PbGeO2 (Cmc21) by rev-vdW-DF2 -> formation energy from the elements -1.23 eV atom⁻¹
Ir3Ge7-type Mo3Sb7, +1% [111] uniaxial strain by r²SCAN -> lattice parameter a 9.636 Å, density 8.464 g/cm^3, nearest-neighbor distance averaged over all atoms 2.809 Å, minimum first-shell distance around Sb 2.795 Å, largest Sb–ligand distance in the first coordination shell 3.107 Å, mean lateral strain ε_lat -0.248 %; vs experiment: unstrained Mo3Sb7 (cubic Ir3Ge7-type, Im-3m): a = 9.569 Å (300 K, powder X-ray diffraction)
ordered SrHf0.5Ti0.5O3 (Pmm2) by SevenNet-l3i5+D3(BJ) (machine-learned potential) (remark: without LO-TO splitting) -> top zone-centre optical mode 767 cm⁻¹
SnHfPb2O6 (P4/mmm) by RPBE -> directional harmonic mean hole mass ⟨1/mh*⟩⁻¹ 1.758 m0